Formula, Space group, Case, experimental value, Functional, Computed Eg [eV]
Ni2GaAl, "P4/mmm, no. 123", -, -, PBEsol, 0.00
BaCuSi2P3, P21/m, -, -, LDA, 0.55
InS, Pnnm, +1% biaxial strain in the (001) plane, "unstrained InS (β, orthorhombic, Pnnm): band gap 2.07 eV (indirect)", B1WC, 2.22
TaTiSiC3, "P3m1, no. 156", -, -, r2SCAN, 0.00
RbK3Na2As2, "P3m1, no. 156", uniaxial strain ε = -2% along [11-20], -, HSE06, 0.67
Pt2SSeTe2, "R3m, no. 160", -, -, r²SCAN+rVV10, 0.00
Cu2CdGeS3Te, "Cm, no. 8", -, -, HSE06, 1.23
Sr2AlNbO6, Fm-3m, -, -, PBEsol, 3.06
MgAg2SiSe4, I-42m, -1.5% uniaxial strain along [001], -, TM, 1.01
Cs3K2AgSb2, "R-3m, no. 166", -3% (0001) biaxial strain, -, TPSSh, 1.74
RbHS, "P2_1/m, no. 11", -, -, RS-DDH, 5.82
Mo2CSi, "Pmm2, no. 25", -, -, HSE12+SOC, 0.00
RbTlPb2Cl6, "R3, no. 146", -, -, HSE06, 3.70
YSc3, "P6_3/mmc, no. 194", -, -, HISS, 0.00
half-Heusler LiZnAs, F-43m, -2% uniaxial strain along [110], unstrained LiZnAs (F-43m): band gap 1.5 eV (direct), LDA, 0.50
V6WPt, "I4/mmm, no. 139", -, -, r²SCAN+D3(BJ)+SOC, 0.00
SnGe, "C2/m, no. 12", -, -, HSEsol, 0.00
Ta3MoAl2C2, "P3m1, no. 156", -, -, HSE03, 0.00
MgCd4ZnO6, "Pm, no. 6", -, -, PBEsol0, 2.62
HfSSe, "C2/m, no. 12", -, -, HSE06, 1.21
AgIn3As2S2, "P-4m2, no. 115", under an applied pressure of 3 GPa, -, optPBE-vdW, 0.00
Mo3Co3Al2, "R32, no. 155", -, -, SG4, 0.00
Ti2VB2, P4/mbm, -, -, HSE06, 0.00
BaNiO3, "P6_3mc, no. 186", uniaxial strain ε = +2.4% along [1-100], -, MVS, 1.26
Lu2ZrO5, "C2/c, no. 15", -, -, AK13, 4.76
Ti4ZnInN2, "P-6m2, no. 187", -, -, r2SCAN, 0.00
PtAl, "P3m1, no. 156", -, "PtAl (cubic chiral B20 (FeSi type), P213): band gap 0 eV (metallic, no gap)", LDA, 0.00
Mg4IrPtSi2, "P-6m2, no. 187", -, -, vdW-DF-cx, 0.00
K3RbMgAs2, "R3m, no. 160", -, -, HSE06, 0.93
Sc4PdAg3, "P4/mmm, no. 123", -, -, r²SCAN+SOC, 0.00
Ca3SeTe2, "Immm, no. 71", -, -, DD-PBE0+SOC, 2.37
MgAs2, P21/m, -, -, HSE06, 0.00